Computed values

TiCl$_{3}$ (titanium(III) chloride) in C2/c, sheet, number of layers: 2 by HSE06+D3(BJ) (remark: doubtful: this k-mesh is coarse for a metal) → conduction band minimum below the vacuum level 4.44 eV
Ca-Y-In compound Ca$_{4}$YIn$_{5}$ in P4/mmm, (1 1 0) surface plane, 8.0 Å thin film by SevenNet-l3i5 (machine-learned potential) → surface energy γ 0.48 J m⁻²
zirconium gallium nitride Zr$_{2}$GaN in R3m, neutral Vac$_{Ga}$ center, 28 atoms per supercell, pure elements as reference by HSE (remark: doubtful: it includes the strain energy of another functional's geometry) → formation energy E$_{f}$ 3.14 eV
Ba$_{2}$TaS$_{2}$Se$_{2}$ in I4/mmm, (1 0 0) surface plane, 9.5 Å thin film by HSE → computed band-gap energy 0.00 eV
ZrNi$_{3}$Ge$_{2}$Si$_{2}$ in Pm, neutral Vac$_{Ge}$ center (6-fold site), 32 atoms per supercell, pure elements as reference by PET-OMAD-S (machine-learned potential) → formation energy E$_{f}$ 0.16 eV
Ta-W-Mn compound Ta$_{3}$WMn$_{2}$, (101) film, t$_{film}$ ≈ 12 Å, surface ∥ parent {310}_cubic, outermost Mn → Co by GGA-PBEsol → vacuum work function 4.35 eV
Tl$_{2}$HSBr in P2$_{1}$/m, (1 0 0) surface plane, 6.0 Å thin film by GGA-PBEsol → IP 4.87 eV
Ta-Ir compound Ta$_{8}$Ir in I4/mmm by GGA-PBEsol → DOS within ~0.2 eV of E$_{F}$ 0.859 states/eV per atom
NaBa3SbO6 in R-3c, neutral Sb vacancy, 44-atom cell, from the pure elements by GGA-PBEsol → formation energy E$_{f}$ 12.19 eV
Se (elemental selenium) in Pm-3m, P$_{Se}$ center, 1 out of 32 by HSE (remark: doubtful) → substitution energy 0.47 eV
ytterbium nickel phosphide YbNi$_{4}$P$_{2}$ in P4$_{2}$/mnm by r²SCAN → volume per atom 12.5 Å3/atom; vs lab value: volume 12.75 Å³/atom (diffraction)
Sc-Zr-Fe compound ScZr$_{2}$Fe in Pnma, (1 0 0) surface plane, 9.4 Å thin film by HSE (remark: doubtful: it includes the strain energy of another functional's geometry) → surface energy γ 1.66 J m⁻²
ordered BeHg$_{0.5}$Zn$_{0.5}$TeSe in Cm by r²SCAN → hole effective mass (harmonic mean over directions) 0.326 m₀, energy relative to the composition-weighted average of Be$_{2}$HgZnTe$_{4}$ and Be$_{2}$HgZnSe$_{4}$ in their P3m1 forms 22.82 meV/atom
Fe-Pd-Au compound FePd$_{6}$Au$_{5}$ in Cmmm by SevenNet-0 (machine-learned potential) (remark: without LO-TO splitting) → ω$_{max}$(Γ) 155 cm-1
ordered Ta$_{0.125}$Nb$_{0.875}$As$_{0.125}$P$_{0.875}$ in P2, neutral Vac$_{Nb}$ center (site 5 of 5), 32-atom host supercell by HSE → DOS within ~0.4 eV of E$_{F}$ 0.303 states/eV per atom
Pt2Te in P63/mmc, (10-11) surface, 12.6 Å film by HSE (remark: doubtful: it includes the strain energy of another functional's geometry) → surface energy γ 1.05 J m⁻²
6R-TaSe2 in R3m, Cl substituting for Se (site 2 of 4), 1 in 16 by r²SCAN-L → DOS within ~0.4 eV of E$_{F}$ 0.459 states/eV per atom
MgCdO2 in Pmmn, (010) surface, 6.7 Å film by r²SCAN → computed smallest valence-to-conduction band gap at the same k-point 2.097 eV
ordered Cd$_{0.6}$Zn$_{0.4}$S$_{0.4}$Se$_{0.6}$ in R3m, (11-20) surface plane, 8.2 Å thin film by HSEsol → IP 6.44 eV
Cs2RuF2I4 in I4/mmm by HSE → net spin moment 0.22 μB/atom
MgZrTa2O8 in P2, neutral Mg-on-Ta antisite (site 2 of 2), 24-atom cell by GGA-PBEsol → total spin moment per cell 3 Bohr magnetons, highest spin moment of any atom 0.569 Bohr magnetons
Cd4SSeTe2 in I-42m, As substituting for Se, 1 in 4 by B1WC → computed max. energy gap near E$_{F}$ 0.433 eV, total spin moment per cell 0.997 Bohr magnetons, highest spin moment of any atom 0.243 Bohr magnetons
potassium lanthanum titanium oxide KLaTi$_{2}$O$_{6}$ in C2/m, neutral Vac$_{O}$ center (4-fold site), 30-atom host supercell by HSE → computed max. energy gap near E$_{F}$ 3.268 eV, computed E$_{gap}$ (HOMO-LUMO) 1.739 eV
HgCr2Se4 in I41/amd by r²SCAN+rVV10 → DOS within ~0.4 eV of E$_{F}$ 0.095 states/eV per atom, degree of spin polarisation around E$_{F}$ 60.07 %, highest spin moment of any atom 3.072 Bohr magnetons; vs lab value: HgCr2Se4 (Fd-3m): ordered moment 3 μB (for Cr, 2 K, saturation magnetization per Cr ion)
A15 Mo$_{3}$Al, As$_{Mo}$ center, 1 out of 24 by GGA-PBEsol → DOS within ~0.4 eV of E$_{F}$ 0.514 states/eV per atom
Co-Ni-Cu compound Co$_{4}$NiCu in R3, neutral C$_{i}$ center, 24-atom host supercell by GGA-PBEsol → DOS within ~0.4 eV of E$_{F}$ 1.047 states/eV per atom, degree of spin polarisation around E$_{F}$ -61.23 %, highest spin moment of any atom 1.687 Bohr magnetons
Ba-Mg compound BaMg$_{3}$ in P6$_{3}$/mmc by r²SCAN → volume per atom 34.4 Å3/atom
TiCoP in Pnma, (010) surface, 3.5 Å film by GGA-PBEsol → DOS within ~0.2 eV of E$_{F}$ 1.046 states/eV per atom
Sc4HfAl2 in R-3m, (10-11) surface, 8.2 Å film by GGA-PBEsol → DOS within ~0.2 eV of E$_{F}$ 1.628 states/eV per atom
ScS (scandium monosulphide) in P6$_{3}$/mmc by HSE → DOS within ~0.4 eV of E$_{F}$ 0.414 states/eV per atom
potassium lanthanum zirconium oxide KLaZr$_{2}$O$_{6}$ in C2/m by MACE-MPA-0+D3(BJ) (machine-learned potential) → compression modulus 75 GPa
calcium tin telluride CaSn$_{2}$Te$_{3}$ in P-3m1, (11-20) surface plane, 8.9 Å thin film by DFT-LDA → computed band-gap energy 1.12 eV